Calculations on ordered Sn$_{0.125}$Si$_{0.875}$C (Pm) (+0.75% biaxial strain in the (001) plane) with GFN1-xTB (tight binding) yield an average volume per atom of 12 Å^3/atom.

With PBE+D3(BJ), we obtain for CdSn$_{5}$O$_{6}$ (Cm) (-0.75% uniaxial strain along [100]) an average volume per atom of 17 Å^3/atom.

Calculations on ScIn2AlO6 (R3) (at 10 GPa) with PET-OMat-S (machine-learned potential) yield an average volume per atom of 11 Å^3/atom.

Calculations on WSSe (P3m1) with GFN1-xTB (tight binding) (remark: doubtful: it relaxed to a cell whose proportions differ from the given one's by over 8%) yield an average volume per atom of 18 Å^3/atom.

Calculations on CoAg$_{2}$Al$_{2}$ (R$\bar{3}$m) (spins alternating (11-20) planes) with GGA-PBE yield an average volume per atom of 15 Å^3/atom.

Calculations on AuSbAsBr (P3m1) (at 2 GPa) with GGA-PBE yield an average volume per atom of 24 Å^3/atom.

With SevenNet-l3i5 (machine-learned potential), we obtain for CuBiCl$_{4}$ (Cmmm) an average volume per atom of 28 Å^3/atom.

With GGA-PBEsol, we obtain for Ti$_{2}$VMoN$_{2}$ (Imm2) an average volume per atom of 12 Å^3/atom.

Calculations on PbBi$_{2}$S$_{2}$Te$_{2}$ (R$\bar{3}$m) with rVV10 yield an average volume per atom of 31 Å^3/atom.

Calculations on TaSi$_{3}$C$_{4}$ (P3m1) with PET-OMAD-S (machine-learned potential) yield an average volume per atom of 11 Å^3/atom.

Calculations on ordered GaP$_{0.5}$As$_{0.5}$ (P3m1) (P3m1 order with 33% unlike pairs) with PET-OMat-S+D3(BJ) (machine-learned potential) yield an average volume per atom of 22 Å^3/atom.

Calculations on α-elemental tin (Fd$\bar{3}$m) with PET-OMAD-S (machine-learned potential) yield an average volume per atom of 35 Å^3/atom. In experiments on it, the volume is 34.19 Å³/atom (diffraction).

Calculations on La$_{4}$Mn$_{3}$FeSi$_{4}$ (I$\bar{4}$2m) with GGA-PBEsol yield an average volume per atom of 20 Å^3/atom.

Calculations on ordered Ge$_{0.125}$Si$_{0.875}$ (R3m) (+1.6% biaxial strain in the (0001) plane) with Tersoff (force field) yield an average volume per atom of 21 Å^3/atom.

Calculations on titanium monosilicide (Cmmm) (+0.8% biaxial strain in the (010) plane) with AM05 yield an average volume per atom of 14 Å^3/atom.

Calculations on MgHgSeTe (P3m1) with GGA-PBEsol yield an average volume per atom of 31 Å^3/atom.

Calculations on KCuZrS$_{3}$ (Cmcm) with GGA-PBE yield an average volume per atom of 22 Å^3/atom.

With GGA-PBE, we obtain for ScGa$_{2}$AlO$_{6}$ (Cm) (at 2.5 GPa) an average volume per atom of 11 Å^3/atom.

Calculations on zinc-blende lead monosulfide with r²SCAN yield an average volume per atom of 36 Å^3/atom. Experimentally, PbS (Fm-3m) has a volume of 25.86 Å³/atom (120 K, diffraction).

With rev-vdW-DF2, we obtain for Sn$_{2}$Si$_{4}$C$_{3}$Ge$_{3}$ (P3m1) an average volume per atom of 17 Å^3/atom.

With r2SCAN+SOC, we obtain for rutile-type iridium(IV) oxide an average volume per atom of 11 Å^3/atom. Measurements on IrO2 (P42/mnm) find a volume of 10.68 Å³/atom (diffraction).

Calculations on MgLa2S4 (Fd-3m) (at 4.5 GPa) with GGA-PBEsol yield an average volume per atom of 26 Å^3/atom.

Calculations on VCr$_{3}$Si$_{4}$ (R3) with LDA yield an average volume per atom of 12 Å^3/atom.

Calculations on hexagonal-diamond germanium (-0.75% biaxial strain in the (0001) plane) with Tersoff (force field) yield an average volume per atom of 22 Å^3/atom. Experiment gives unstrained Ge (Fd-3m) a volume of 22.63 Å³/atom (298 K, diffraction).